{"formula": "Fe1 Ge1 Hf1", "sg": "P-62m", "xc": "r2SCAN", "calculated energy band gap [eV]": 0.00}
{"formula": "Al4 La1", "sg": "I4/mmm", "case": "in the SrAl4 lattice", "xc": "RPBE", "calculated energy band gap [eV]": 0.00}
{"formula": "Na2Li2Se3S", "sg": "P3m1", "xc": "PBE", "calculated energy band gap [eV]": 0.46}
{"formula": "Ba1 Pb3", "sg": "R-3m", "case": "[0001], [11-20] shear strain component = +0.75%", "lab value": "unstrained Ba1 Pb3 (R-3m): band gap 0 eV (a metal, no gap)", "xc": "r2SCAN", "calculated energy band gap [eV]": 0.00}